| crystal | space group | case | functional | remark | bulk modulus [GPa] | expt. |
|---|---|---|---|---|---|---|
| CdHgSeTe | P3m1 | - | DFT (PBEsol) | - | 45 | - |
| zinc-blende boron arsenide | - | - | DFT-LDA | - | 143 | bulk modulus = 148 GPa (zinc blende) |
| TiMoS4 | P-6m2 | - | GFN1-xTB (tight binding) | doubtful: it relaxed to a cell whose proportions differ from the given one's by over 8% | 54 | - |
| NaBr (sodium bromide) | Fm-3m | keeping the AgBr lattice | r2SCAN meta-GGA | - | 33 | unstrained NaBr (Fm-3m): bulk modulus = 19.9 GPa (298 K) |
| Ca2CuGe | Amm2 | - | PET-OMat-S (machine-learned potential) | - | 41 | - |
| ordered InSe0.5S0.5 | P63mc | - | PET-MAD-S 1.6+D3(BJ) (machine-learned potential) | - | 31 | - |
| Sb2SSeI2 | Pmn21 | - | PET-MAD-S 1.6+D3(BJ) (machine-learned potential) | - | 21 | - |
| Au | Fm-3m | - | DFT-LDA | - | 193 | bulk modulus = 173 GPa |
| WZ aluminum arsenide | - | keeping the GaAs lattice | GFN1-xTB (tight binding) | - | 33 | unstrained AlAs (F-43m): bulk modulus = 78.1 GPa |
| rock-salt ThC | Fm-3m | - | DFT (PBEsol) | - | 142 | bulk modulus = 147 GPa (for a composition of about ThC₀.₉₅, at 300 K, by x-ray diffraction under pressure, on a powder) |
| In2AlPAs2 | I-4m2 | - | DFT-LDA | - | 68 | - |
| Sn2GeC | P-4m2 | - | SevenNet-0 (machine-learned potential) | doubtful: it relaxed to a cell whose proportions differ from the given one's by over 8% | 65 | - |